crystal  space group  case  method  remark  result  lab value
PtRu  P4/mmm  +1.6% (001) biaxial strain  r2SCAN meta-GGA  -  lowest zone-centre optic mode frequency (negative when imaginary) 156.6 cm⁻¹  -
3R-MoS2  R3m  +0.75% shear strain between [0001] and [11-20]  vdW-DF-cx  doubtful: the differences between the cells may be largely numerical noise or rounding  orientationally averaged effective hole mass (harmonic average) 0.681 mₑ  unstrained MoS2 (2H, P63/mmc): hole mass = 0.8 m_e (in the basal plane, 20 K, ARPES)
PbSnO2  P21/m  -  PBE+D3(BJ)  -  calculated energy gap 0.5 eV  -
Br6Cs2Pd  Fm-3m  same cell size and shape as Cs2PdI6  DFT (PBEsol)  -  mean nearest-neighbour distance 2.807 angstrom; mean radius of the first coordination shell around the bromine site 2.476 angstrom  -
Mn3CuIn10  P63/mmc  -  DFT (PBE)  -  length of lattice vector a 8.955 angstrom; lattice parameter c 8.730 angstrom  -
Pb4SSe3  Pmm2  -  DFT-LDA  doubtful: it includes the strain energy of another functional's geometry  formation energy -0.5 eV atom⁻¹  -
Al3BN4  Cm  -  r2SCAN meta-GGA  -  mean distance between the boron site and the 4 closest atoms 1.661 angstrom  -
CNb2  P-3m1  +1% (0001) biaxial strain  r2SCAN meta-GGA  -  mean density of states in a window of roughly ±0.2 eV centred on EF 0.348 states/eV per atom; energy relative to the unstrained structure 4.457 meV per atom; average in-plane stress (σxx + σyy)/2 (tensile > 0) 4.947 GPa  -
CSi3  P3m1  -  DFT (PBEsol)  -  mean atomic volume 15 A^3/atom  -
LaNaO6Zr2  P4/mmm  -  r2SCAN meta-GGA  -  mean atomic volume 14 A^3/atom  -
B7ReY3  Cmcm  -  WC  doubtful  mean density of states in a window of roughly ±0.4 eV centred on EF 0.275 states/eV per atom  -
As3PPb6  R-3m  -  DFT (PBE)  doubtful  electronic density of states at the Fermi level N(EF) 0.140 states/eV per atom  -